## trigonal CaCd2O6Zn3 [P3m1, trigonal]
PET-OMat-S (machine-learned potential) results
volume: 14.8 Å3/atom

## orthorhombic ordered Hf0.75Zr0.25O2 [Pmm2, orthorhombic], +0.8% biaxial strain in the (001) plane
PBE results
lattice constant a: 3.627 Å
length of lattice vector b: 7.251 Å
unit cell dimension c: 5.225 Å
mass per unit volume: 9.121 g/cm^3
average distance from each atom to its closest neighbor: 2.074 Å
shortest center-to-vertex distance in the Zr coordination polyhedron: 2.084 Å

## tetragonal PbSnTe2 [P4/mmm, tetragonal], +1.5% uniaxial strain along [100], other dimensions held
vdW-DF results
remark: without LO-TO splitting
highest Γ-point phonon frequency: 80 1/cm
lab value: unstrained Pb0.5Sn0.5Te (alloy, cubic rocksalt, Fm-3m): highest zone-centre phonon = 41.13 cm⁻¹ (300 K, inelastic neutron scattering)

## rhombohedral TiW [R-3m, rhombohedral]
PBE results
density of states N(E) averaged over approximately E_F ± 0.2 eV: 1.509 states/eV per atom
average electron speed at the Fermi level: 3.718 10⁵ m/s
energy per atom referenced to the P4/mmm structure: 108.8 meV per atom

## Cr3Si-type Mo3Os, +1.2% biaxial strain in the (001) plane
PET-OMat-S (machine-learned potential) results
strain energy: 6.371 meV per atom
half-trace of the in-plane stress tensor (compression negative): 5.592 GPa

## cubic OPb3Sn [Pm-3m, cubic]
MACE-MPA-0 (machine-learned potential) results
bulk modulus B: 64 GPa

## tetragonal CMg2PY [P4mm, tetragonal]
PBEsol results
volume: 17.8 Å3/atom

## tetrataenite (FeNi)
PBE results
min. optical phonon freq. at Γ (imag. as negative): 190.6 1/cm

## InGaAl3P5 [Imm2], -1.2% biaxial strain in the (010) plane
PBEsol results
CBM effective mass: 0.37 m0

## rhombohedral Al2LaO6Sb [R32, rhombohedral]
PBE results
volume: 11.0 Å3/atom

## cubic perovskite AlO3Y
PBE results
min. optical phonon freq. at Γ (imag. as negative): -100.8 1/cm

## WTiO4 [Cmmm]
vdW-DF-C09 results
density of states N(E) averaged over approximately E_F ± 0.2 eV: 0.587 states/eV per atom

## Sr2ZrSnO6 [I4/m]
PBE results
enthalpy of formation: -2.78 eV per atom

## tetragonal ordered Mg0.5Zn0.5Te [P-4m2, tetragonal], +1.6% biaxial strain in the (110) plane
PBE results
CBM effective mass: 0.12 m0

## GeSb2Te4, nanosheet, +1% uniaxial strain along a shortest lattice vector
HSE06@PBE results
ionization potential (IP): 5.16 eV

## orthorhombic BaO3Ti [C2221, orthorhombic]
WC results
CBM effective mass: 0.80 m0
lab value: BaO3Ti (P4mm): electron mass = 6.5 m_e

## orthorhombic MgO3Sn [Pnma, orthorhombic]
PBE+D3 results
CBM effective mass: 0.26 m0

## WMo2ReS8 [Pmm2], +3% uniaxial strain along [100]
r²SCAN+D3(BJ) results
lattice constant a: 3.259 Å
length of lattice vector b: 12.22 Å
unit cell dimension c: 5.464 Å
mass per unit volume: 6.245 g/cm^3
average distance from each atom to its closest neighbor: 2.387 Å
shortest center-to-vertex distance in the Re coordination polyhedron: 2.358 Å

## tetragonal ordered Sc0.6In0.4N [I4/mmm, tetragonal], +1.5% biaxial strain in the (110) plane
PBEsol results
volume: 12.0 Å3/atom

## α-CsI3Pb [Pm-3m, cubic]
PBE results
mass per unit volume: 4.554 g/cm^3
average distance from each atom to its closest neighbor: 3.468 Å
lattice constant a: 6.405 Å
average I-site bond length (2 nearest neighbors): 3.203 Å
lab value: a = 6.289 Å (cubic perovskite)

## orthorhombic PdSi4Ti [Amm2, orthorhombic]
PBE results
remark: doubtful: it includes the strain energy of another functional's geometry
enthalpy of formation: -0.16 eV per atom

## orthorhombic Fe2Mn [Cmmm, orthorhombic], +1% biaxial strain in the (001) plane
MEAM (force field) results
volume: 12.1 Å3/atom

## orthorhombic MgO4V2 [Imma, orthorhombic], +4.5% shear strain between [100] and [001]
PET-OMat-S (machine-learned potential) results
strain energy: 6.881 meV per atom
shear stress σ_s: 4.031 GPa

## monoclinic Sn3Te2 [P21/m, monoclinic]
r²SCAN results
remark: doubtful: it includes the strain energy of another functional's geometry
enthalpy of formation: -0.03 eV per atom

## HfSnGe2O8 [I-4], -0.8% uniaxial strain along [001]
mBJ results
theoretical E_gap: 4.08 eV

## orthorhombic Al2As3Ga [Imm2, orthorhombic], -1.2% uniaxial strain along [100]
LDA results
volume: 22.2 Å3/atom

## orthorhombic AgOSY [Pmm2, orthorhombic]
PBEsol results
remark: without LO-TO splitting
highest Γ-point phonon frequency: 385 1/cm

## orthorhombic MgO3Zn2 [Imm2, orthorhombic], -0.8% biaxial strain in the (001) plane
rigid-ion Morse (force field) results
volume: 11.8 Å3/atom

## monoclinic ordered Ta0.5Nb0.5N [C2, monoclinic], +1% biaxial strain in the (010) plane
LDA results
density of states N(E) averaged over approximately E_F ± 0.4 eV: 0.139 states/eV per atom

## hexagonal GeSb4Te7
rev-vdW-DF2 results
lattice constant a: 4.304 Å
unit cell dimension c: 23.68 Å
mass per unit volume: 6.350 g/cm^3
average distance from each atom to its closest neighbor: 3.032 Å
lab value: a = 4.27, c = 23.84 Å (powder, X-ray diffraction), density = 6.503 g/cm³ (trigonal, calculated from lattice parameters)

## γ′-Co3Ti
PBE results
magnetic moment: 0.67 μB per atom

## tetragonal Al2BiLaO6 [I-42m, tetragonal], -1.5% uniaxial strain along [001]
PBEsol results
CBM effective mass: 0.29 m0